We ran PBE on La₃Tl (Pm3̄m) (+0.5% biaxial strain in the (001) plane) and found that its calculated electronic band gap is 0.00 eV. Experimentally, unstrained La3Tl (L1_2, AuCu3 type, Pm-3m) has a band gap of 0 eV (a metal, no gap). We ran PET-OMat-S (machine-learned potential) on PtPdNi₂Si₄ (Pm) (-3.6% biaxial strain in the (010) plane, other dimensions held) and found that its strain energy Es is 41.82 meV/atom and its mean in-plane stress (negative in compression) is -14.79 GPa. We ran LDA on SnSi3O8 (P3m1) and found that its formation energy per atom is -2.49 eV atom⁻¹. When SnTiS₂Se₂ (P2/m) is calculated with PBE+D3(BJ), the average distance from the Ti site to its 6 nearest neighbors is 2.530 Å. When VNiSi (F4̄3m) is calculated with WC, the mean atomic volume is 13.4 Å3/atom. When TaVO₅ (Cmmm) (at 6 GPa) is calculated with r2SCAN, the mean atomic volume is 16.4 Å3/atom. In the lab, TaVO5 (Pnma) at ambient pressure shows a volume of 16.19 Å³/atom (diffraction). We ran EAM (force field) on TiTaCo₆ (P4/mmm) (+3.38% shear strain between [110] and [001]) and found that its strain energy Es is 4.414 meV/atom and its shear stress σs is 3.351 GPa. We ran PBE on 19H-SiC (-2.4% biaxial strain in the (0001) plane) and found that its length of lattice vector a is 3.020 Å, its cell parameter along the c axis is 48.33 Å, its ρ_calc is 3.314 g/cm3, its mean NN distance is 1.861 Å, its shortest Si–neighbor distance in the first coordination shell is 1.860 Å and its maximum first-shell bond length around silicon is 1.897 Å. As measured, unstrained SiC (19H, P3m1) has a = 3.08, c = 47.85 Å. As measured, unstrained SiC (α (6H), P63mc) has a density of 3.2 g/cm³. We ran mBJ on Ga₅ScN₆ (Cm) and found that its calculated min. direct gap is 3.397 eV. We ran PET-OMat-S (machine-learned potential) on ScAlN2 (R-3m) (+1% biaxial strain in the (11-20) plane) and found that its strain energy Es is 2.927 meV/atom and its mean in-plane stress (negative in compression) is 4.732 GPa. When an atomically thin sheet of ordered In₀.₇₅Ga₀.₂₅Te (+3% biaxial strain in its plane) is calculated with LDA (remark: doubtful), the direction-averaged hole mass mh (harmonic mean) is 1.263 m₀. When Ge₃Zn₅O₈ (Pm) is calculated with MACE-MPA-0+D3(BJ) (machine-learned potential), the lowest Γ-point phonon frequency excluding acoustic modes (imaginary reported as negative) is 30.18 cm^-1. When CdMgTe2 (P3m1) (+0.8% biaxial strain in the (0001) plane) is calculated with PBE+D3(BJ), the direction-averaged hole mass mh (harmonic mean) is 0.361 m₀, the strain energy Es is 0.763 meV/atom and the mean in-plane stress (negative in compression) is 0.521 GPa. We ran PBEsol on LiScS2 (P-6m2) and found that its Voigt–Reuss–Hill shear modulus is 17.52 GPa and its isotropic Young's modulus in the Voigt–Reuss–Hill (VRH) scheme is 48.19 GPa. When an atomically thin sheet of TbLaTe₆ is calculated with r2SCAN, the magnetization M is 0.75 Bohr magnetons per atom. We ran rev-vdW-DF2 on 2H-WSe₂ (P6₃/mmc) (-0.75% biaxial strain in the (0001) plane) and found that its length of lattice vector a is 3.278 Å, its cell parameter along the c axis is 13.14 Å, its ρ_calc is 9.286 g/cm3, its mean NN distance is 2.542 Å, its shortest W–neighbor distance in the first coordination shell is 2.542 Å and its maximum first-shell bond length around tungsten is 2.542 Å. Measurements on unstrained WSe2 (hexagonal, P63/mmc) find a = 3.29, c = 12.95 Å and a density of 9 g/cm³. We ran PBE+D3(BJ) on HfPtS₄ (P2/m) (-0.8% biaxial strain in the (001) plane) and found that its calculated electronic band gap is 0.67 eV. When a sheet of Sc2Te3 is calculated with PBE, the length of lattice vector a is 4.149 Å, the mean NN distance is 2.891 Å, the thickness d from the bottommost to the topmost atom is 6.906 Å, the shortest Te–neighbor distance in the first coordination shell is 2.846 Å and the maximum first-shell bond length around tellurium is 3.067 Å. We ran PBEsol on anti-Ruddlesden–Popper Ca₄As₂O (I4/mmm) and found that its mean atomic volume is 22.2 Å3/atom. We ran AM05+U on La₃TiAl₂O₉ (P4/mmm) and found that its magnetization M is 0.06 Bohr magnetons per atom. We ran PBEsol on CdIn₂GeO₆ (P6̄m2) and found that its mean atomic volume is 13.0 Å3/atom. When Pb3ZrHf2O9 (Cmmm) is calculated with PBEsol, the mean atomic volume is 14.0 Å3/atom. We ran SevenNet-l3i5 (machine-learned potential) on BaH₂GeO₄ (I4̄2d) and found that its formation energy per atom is -1.82 eV atom⁻¹. When HFeS₂ (Cmcm) is calculated with PBEsol (remark: doubtful), the maximum first-shell bond length around hydrogen is 1.624 Å. When CaZnPt₃O₈ (R3m) is calculated with PBE, the mean atomic volume is 12.8 Å3/atom. We ran PBE0@PBE on HgZnS2 (P3m1) (at 3 GPa) and found that its calculated min. direct gap is 1.986 eV. We ran HSE06@PBE on LiHP₂O₆ (R32) and found that its calculated min. direct gap is 5.218 eV. When ordered Mg₀.₅Cd₀.₅Te₀.₇₅Se₀.₂₅ (C2) (-1% biaxial strain in the (001) plane) is calculated with PBEsol, the electron effective mass m* is 0.13 m₀. When Al₂S₃ (R3̄) (on the lattice of Cr2S3) is calculated with PW91, the calculated electronic band gap is 2.18 eV. In experiments on unstrained Al2S3 (P61), the band gap is 4.1 eV. When Pb2ZnI6 (P3m1) is calculated with rev-vdW-DF2, the electron effective mass m* is 0.60 m₀. When MgSiNSb (P3m1) (-2% uniaxial strain along [0001]) is calculated with PBEsol, the length of lattice vector a is 3.764 Å, the cell parameter along the c axis is 6.284 Å, the ρ_calc is 4.053 g/cm3, the mean NN distance is 2.037 Å, the shortest N–neighbor distance in the first coordination shell is 1.704 Å and the maximum first-shell bond length around nitrogen is 1.704 Å. We ran MACE-MPA-0 (machine-learned potential) on inverse perovskite Ba₃PbO and found that its Voigt–Reuss–Hill shear modulus is 20.26 GPa, its isotropic Young's modulus in the Voigt–Reuss–Hill (VRH) scheme is 50.84 GPa, its elastic stiffness constant C11 is 61.14 GPa, its elastic stiffness constant C12 is 21.27 GPa, its elastic stiffness constant C44 is 20.48 GPa and its Poisson's ratio (Voigt–Reuss–Hill average) is 0.255.